C16H8S4Se4 (P-1): calculated and measured properties

Volume. Calculations give 14.59 Å³/atom with r²SCAN+rVV10. Experiment gives 15.25 Å³/atom (293 K, diffraction).